Computed values

According to TM, trigonal Al3InSbAs3 (#156) ((0001) in-plane biaxial strain of -2%) has a hole eff. mass (directional harmonic avg.) of 0.254 mₑ.

At the DFT-PBEsol level, orthorhombic AgIn2P (#63) shows an E_form of 0.11 eV atom⁻¹.

According to evGW@r²SCAN, trigonal Zn4PbMgTe6 (#156) has a theoretical band-gap energy of 1.50 eV.

At the DFT-PBEsol level, rhombohedral RuSr3S6 (#167) shows a V/N of 21.2 Å³/atom.

At the DFT-r2SCAN level, Ba3AlO4F (I4/mcm) shows a density of 5.770 g cm⁻³, a ⟨d_NN⟩ of 2.199 Å, a unit-cell parameter a of 7.219 Å, a c-axis lattice parameter of 11.53 Å and a mean distance between the Ba site and its first-shell neighbors of 2.844 Å.

According to DFT-PBEsol, Hf2ZrGe2 (P4/mbm) has a DOS near E_F (about ±0.2 eV) of 0.718 states/eV per atom, a polycrystalline shear modulus in the Voigt-Reuss-Hill approximation of 90.65 GPa, a modulus of elasticity (Hill average) of 223.5 GPa, an elastic modulus C11 of 278.1 GPa, an elastic modulus C12 of 67.33 GPa and an elastic modulus C13 of 90.49 GPa.

At the PET-OMat-S+D3(BJ) (machine-learned potential) level, rhombohedral bismuthyl fluoride (#166) ([1-100], [0001] shear strain component = +4.5%) shows a strain energy of 3.708 meV per atom and a shearing stress (τ) of 1.717 GPa.

As measured, unstrained TiO2 (Pbca) has a volume of 10.72 Å³/atom (diffraction). According to DFT-r2SCAN, brookite TiO2 (Pbca) (+0.75% uniaxial strain along [100]) has a V/N of 10.8 Å³/atom.

At the r²SCAN+D3(BJ) level, monoclinic SiSSe (#14) (under uniaxial strain of +1% in the [001] direction) shows a median of the energy distribution of optical transitions of 6.853 eV, a strain energy of 0.396 meV per atom and a uniaxial normal stress (compression negative) of 0.546 GPa.

At the r²SCAN+rVV10 level, monoclinic CoTeCl (#12) shows an avg. NN distance at the Te site (3 neighbors) of 2.491 Å.

At the DFT-HSE06 level, monoclinic PtS2F2 (#12) (under 1.5 GPa) shows a theoretical band-gap energy of 0.00 eV.

According to EAM (force field), orthorhombic PtCoFe (#62) has a V/N of 11.9 Å³/atom.